PBEsol predicts that KAgReCl6 in P312 has a V/N of 28 A^3/atom.

PET-OMAD-S (machine-learned potential) gives CuAuSrSi2 in I-4m2, no. 119 a V/N of 18 A^3/atom.

r²SCAN predicts that Cs2KRbAs6 in Fmm2 has a V/N of 37 A^3/atom.

r²SCAN gives Al3Au2AgSc3 in P31c, no. 159 a V/N of 18 A^3/atom.

PBEsol predicts that Ta2NbWC4 in R3m has a V/N of 11 A^3/atom.

Experimentally, CaAuIn (Pnma) has a volume of 23.72 Å³/atom (diffraction). PBEsol predicts that CaAuIn in Pnma has a V/N of 23 A^3/atom.

MACE-MPA-0 (machine-learned potential) gives Fe2ThSi2 in I4/mmm, no. 139 a V/N of 16 A^3/atom.

When BaZn2Si2O7 (Cmc21) is measured, the volume is 13.93 Å³/atom (diffraction). PBEsol predicts that BaZn2Si2O7 in Cmcm has a V/N of 14 A^3/atom.

PBEsol gives Sr4CdInAg8Ga6 in I-42m a V/N of 22 A^3/atom.

PBEsol gives Cu7Pt2Co3 in P2/m, no. 10 a V/N of 12 A^3/atom.

PET-MAD-S 1.6 (machine-learned potential) predicts that IrKCs2F6 in Fm-3m, no. 225 has a V/N of 19 A^3/atom.

r²SCAN predicts that Ir2Co3Ag in P3m1 has a V/N of 13 A^3/atom.